Task: estimate the hybrid DFT (HSE06) result for CoCu (R-3m).
Answer: largest atomic spin magnetic moment 1.986 μ_B

Task: estimate the HISS result for Lu substituting for Ba in Ba2LaRuO6 (P-1) (1 in 6) (remark: not the ground state; doubtful: differences from other cells or methods may come from unequal k-meshes, smearings or other settings).
Answer: largest atomic spin magnetic moment 1.993 μ_B

Q: What does DFT-PBEsol give for the (11-20) facet of CsMnVCl6 (P312) (film 6.3 angstroms in thickness)?
A: The largest atomic spin magnetic moment is 4.223 μ_B.

Task: estimate the optB86b-vdW result for SrRuIrO6 (P312).
Answer: largest atomic spin magnetic moment 0.835 μ_B

Task: estimate the DFT-PBEsol result for the (100) facet of PrTeCl (P4/nmm) (film 6.6 angstroms in thickness).
Answer: largest atomic spin magnetic moment 2.082 μ_B

Task: estimate the DFT-PBEsol result for the point defect Va(Tl)[0] in Fr2NaTlF6 (Fm-3m) (cell size N_atoms = 40) (remark: doubtful: the cell's symmetry or starting geometry may have kept it from a lower structure).
Answer: largest atomic spin magnetic moment 0.323 μ_B

Task: estimate the DFT (r2SCAN) result for the (110) surface of LaCu2F6 (C2/m) (3.7 Å film).
Answer: largest atomic spin magnetic moment 0.428 μ_B

Task: estimate the DFT (r2SCAN) result for the point defect Sb(Te) in CsRbTe (P4/nmm) (site fraction 1/8) (remark: doubtful).
Answer: largest atomic spin magnetic moment 0.686 μ_B

Q: What does DFT (r2SCAN) give for the point defect Va(Bi)[0] in Cs2AuBi (Cmcm) (cell size N_atoms = 32)?
A: The largest atomic spin magnetic moment is 0.039 μ_B.

Q: What does TASK give for NiMoF6 (R-3)?
A: The largest atomic spin magnetic moment is 1.790 μ_B.

Task: estimate the DFT-PBEsol result for the (0001) facet of D019 Co3Pt (film 6.1 angstroms in thickness).
Answer: largest atomic spin magnetic moment 1.881 μ_B

Task: estimate the DFT (LDA) result for CoZnSnO4 (Imma).
Answer: largest atomic spin magnetic moment 2.516 μ_B

Q: What does DFT-PBEsol give for the point defect Ca(Rb) in Rb2HfF6 (P-3m1) (site fraction 1/6)?
A: The largest atomic spin magnetic moment is 0.169 μ_B.

Task: estimate the r²SCAN+rVV10 result for SrNi2ZnF8 (Cmmm).
Answer: largest atomic spin magnetic moment 1.758 μ_B

Q: What does HISS give for the (110) facet of alpha-MnO2 (film 6.9 angstroms in thickness) (remark: not the ground state)?
A: The largest atomic spin magnetic moment is 2.774 μ_B.

Task: estimate the hybrid DFT (HSE06) result for the (11-20) facet of KGdS2 (R-3m) (film 6.1 angstroms in thickness).
Answer: largest atomic spin magnetic moment 6.874 μ_B

Task: estimate the DFT-PBEsol result for haydeeite (MgH6Cu3O6Cl2).
Answer: largest atomic spin magnetic moment 0.630 μ_B

Q: What does TM give for SrMn2F6 (P-31m)?
A: The largest atomic spin magnetic moment is 4.569 μ_B.

Q: What does PBEsol+U give for P substituting for Ni in BaNiO3 (P63mc) (16.7% P) (remark: doubtful: the cell may not be fully relaxed)?
A: The largest atomic spin magnetic moment is 0.874 μ_B.

Task: estimate the r²SCAN+D3(BJ)-ATM result for the point defect In(Si) in SrCu2SiS4 (I-42m) (site fraction 1/4).
Answer: largest atomic spin magnetic moment 0.063 μ_B

Task: estimate the DFT-PBEsol result for thiospinel Sc2MnS4 (remark: not the ground state).
Answer: largest atomic spin magnetic moment 4.098 μ_B
Experiment gives it an ordered moment of 5.27 μB (cubic spinel, single crystal, for Mn, 1.38 K, single-crystal neutron diffraction refinement).

Task: estimate the DFT (r2SCAN) result for a neutral Mo-on-Cu antisite in Cu6MoO8 (Pm-3) (30-atom cell) (remark: doubtful).
Answer: largest atomic spin magnetic moment 1.296 μ_B

Q: What does AK13 give for CuWO3F2 (P21/m)?
A: The largest atomic spin magnetic moment is 0.734 μ_B.

Task: estimate the WC result for the (10-10) facet of RbNiBr3 (P63/mmc) (film 12.5 angstroms in thickness) (remark: not the ground state).
Answer: largest atomic spin magnetic moment 1.376 μ_B